CsLuCdTe₃ in Cmcm, no. 63 was studied in r2SCAN, where its calculated electronic band gap equals 1.91 eV.

Within r2SCAN, Cs₂SiTe₃O₁₂ in R3̄m, no. 166 is found to have a ρ of 5.87 g/cm³, a decomposition energy (negative if stable) of -28 meV per atom and a cohesive energy per atom of 4.20 eV atom⁻¹.

HfMo₂O₈ (hafnium molybdate) in P3̄m1, no. 164 was studied in r2SCAN+D4, where its ρ equals 4.71 g/cm³.

Ni₂P₂O₇ (nickel diphosphate) in P3̄1m, no. 162 was studied in r2SCAN+U, where its cell volume per atom equals 11.7 Å3/atom. In experiments on Ni2P2O7 (P21/c), the volume is 10.71 Å³/atom (diffraction).

hexagonal lanthanum(III) oxide was studied in derived from the RPA on the volume (on PBEsol's orbitals), where its density (RPA) equals 6.59 g/cm³. In experiments on it, the density is 6500 kg/m³.

Within r2SCAN, orthorhombic Gd-123 is found to have a ρ of 7.04 g/cm³, a decomposition energy (negative if stable) of 5 meV per atom, a cohesive energy per atom of 5.08 eV atom⁻¹ and a density of states at the Fermi energy of 0.20 per eV per atom.

Within r2SCAN, Sc₃AlO₃N₂ in P3m1, no. 156 is found to have a cell volume per atom of 10.8 Å3/atom.

Sr₃TiVO₇ in I4mm, no. 107 was studied in r2SCAN+U, where its ρ equals 5.13 g/cm³ and its decomposition energy (negative if stable) equals -1 meV per atom.

Within r2SCAN, Ni₄GaAs in Pmn2₁, no. 31 (non-spin-polarized) is found to have a heat of formation of -0.26 eV atom⁻¹.

Sr₃Ca₂Fe₃O₁₂ in R3, no. 146 was studied in r2SCAN+U (remark: the magnetic order is undecided), where its magnetization M equals 0.60 μB/atom.

Cs₂Ag₂CrS₄ in Ibam, no. 72 (double counting: following, kelvin: 600) was studied in PBEsol+DMFT at 600 K, paramagnetic, where its largest PM-state long-lived site magnetic moment along one axis calculated with DMFT equals 2.1 μB and its maximum root-mean-square z component of the instantaneous local moment in DMFT equals 2.56 μB.

Within r2SCAN+rVV10, TiPO₃F₃ in Pca2₁, no. 29 is found to have a K_0 of 20 GPa.

Within PBE, HgCo₂O₄ in Pmma, no. 51 is found to have a cell volume per atom of 13.4 Å3/atom.

double perovskite Ca₂MnWO₆ was studied in r2SCAN+U, where its magnetization M equals 0.00 μB/atom.

SmAuAs₂ in Pnma, no. 62 was studied in r2SCAN (remark: 4f moments left out), where its magnetization M equals 0.00 μB/atom.

Within r2SCAN, NaAgBa₂O₄ in P4/mmm, no. 123 is found to have a ρ of 5.82 g/cm³, a decomposition energy (negative if stable) of -31 meV per atom and a cohesive energy per atom of 4.29 eV atom⁻¹.

Within r2SCAN+U, CuCrO₃ in Pnma, no. 62 is found to have a heat of formation of -1.44 eV atom⁻¹.

Within HSE06, YAgTe₂ in P3̄m1, no. 164 is found to have a calculated electronic band gap of 1.15 eV.

Within r2SCAN, Ni₄SiP₃ in Pm, no. 6 (non-spin-polarized) is found to have a cell volume per atom of 12.2 Å3/atom.

Within r2SCAN, Sr₂CO₄ in P3̄m1, no. 164 is found to have a heat of formation of -2.43 eV atom⁻¹.

Within r2SCAN, KPbO(BO₃) in Pnma, no. 62 is found to have a r2SCAN high-frequency relative permittivity of 3.62.

Within r2SCAN+U, FeScO3 in Pnma is found to have a magnetization M of 0.00 μB/atom.

Within r2SCAN, Cr₂IrN in P6̄m2, no. 187 is found to have a heat of formation of -0.47 eV atom⁻¹.

Within r2SCAN, LiMnSi in P4/nmm, no. 129 is found to have a cell volume per atom of 15.5 Å3/atom.

Ba3HgHf4O12 in I4/mmm was studied in HSE06, where its heat of formation equals -3.11 eV atom⁻¹.

ThRuI in P-3m1 was studied in r2SCAN+rVV10 (remark: the magnetic order is undecided), where its max. atomic moment equals 0.16 μB, its μ_0M_s equals 0.02 T, its magnitude of the spin polarization at the Fermi level equals 68 % and its energy advantage of parallel spin alignment over the best alternative arrangement equals 4 meV per magnetic atom.

Within r2SCAN, Hf₆CoBi₂ in P6̄2m, no. 189 is found to have a shear modulus μ of 66 GPa and a Young's modulus E of 169 GPa.

Within r2SCAN, Al2SiO4F2 in Fdd2 is found to have a r2SCAN high-frequency relative permittivity of 2.55.

Within PBE, Y₅Co₃C₈Cl₂ in P1, no. 1 is found to have a magnetization M of 0.00 μB/atom.

Li₃Zr₅N₇ in P3m1, no. 156 was studied in r2SCAN, where its heat of formation equals -1.60 eV atom⁻¹.

CaIr₂Be₂ in I4/mmm, no. 139 was studied in r2SCAN, where its magnetization M equals 0.00 μB/atom.

Within r2SCAN, NaAuCO₃ in Pnma, no. 62 is found to have a r2SCAN high-frequency relative permittivity of 3.99.